DFT results

ordered K2CuP0.5Sb0.5 in Amm2 was studied in TASK, where its calculated E_gap equals 1.8 eV. Within HSE06, Cs2Na2HfSe4 in C222 is found to have a crystal density of 3.876 g/cm^3, an avg. NN distance rNN of 2.882 Å, an a-axis lattice constant of 6.899 Å, a unit cell dimension b of 14.58 Å, a c-axis lattice parameter of 6.866 Å and an average distance from the Se site to its 3 nearest neighbors of 2.757 Å. Ti2MnF9 in P-3m1 was studied in HSE06, where its mean density of states in a window of roughly ±0.4 eV centred on EF equals 0.137 states/eV per atom, its electron spin polarization in an energy window around EF equals 100 % and its maximum site-projected spin moment equals 4.463 μ_B. cubic BaTiO3 in Pm-3m (-2.4% biaxial strain in the (001) plane, other dimensions held) was studied in PBEsol, where its ΔE vs. the undeformed cell equals 21.53 meV per atom and its direction-averaged in-plane stress σip (positive for tension) equals -11.96 GPa. IrCo5Ni in Cmmm was studied in MACE-MPA-0 (machine-learned potential), where its E_form equals 0.0 eV atom⁻¹. Within MACE-MPA-0 (machine-learned potential), CdCuO2 in I-42d is found to have a lowest Γ-point phonon frequency excluding acoustic modes (imaginary reported as negative) of 78.08 cm-1. Within PBEsol, NaLiGeTeO6 in R3 is found to have an electron band mass of 0.48 m0. When TaCo2 (Fd-3m) is measured, the volume is 12.59 Å³/atom (diffraction). TaCo2 in C2/m was studied in PBEsol, where its mean atomic volume equals 12 A^3/atom. YScSe2O6F2 in Pm (+1.6% isotropic strain within the (010) plane) was studied in HSE06, where its calculated minimum vertical band gap equals 5.366 eV. Within PET-MAD-S 1.6 (machine-learned potential), Li3PdGa3Sn2 in P-62m (remark: without LO-TO splitting) is found to have a highest phonon wavenumber at q = 0 (without LO–TO splitting) of 310 cm-1. Within optB88-vdW, NaAg2YCl6 in R3 is found to have an electron band mass of 0.43 m0. Within DD-RSH-CAM, K7Ag5Sb4O16 in P2 is found to have a calculated E_gap of 3.7 eV. Rb2TiBr5 in P4/mmm was studied in SevenNet-l3i5 (machine-learned potential) (remark: without LO-TO splitting), where its highest phonon wavenumber at q = 0 (without LO–TO splitting) equals 227 cm-1. Within GLLB-SC, LiAlTe2 in I-42d is found to have an electron band mass of 0.39 m0. Within r²SCAN, SnSiAs2 in I-42d is found to have an E_form of 0.1 eV atom⁻¹. As measured, SiO2 (amorphous) has an electron mass of 0.5 m_e (film, tunnelling effective mass, thermally grown thin oxide, Fowler-Nordheim tunnelling). Within SCAN+rVV10, β-cristobalite SiO2 in I-42d (+2.4% biaxial strain in the (100) plane, other dimensions held) is found to have an electron band mass of 0.55 m0.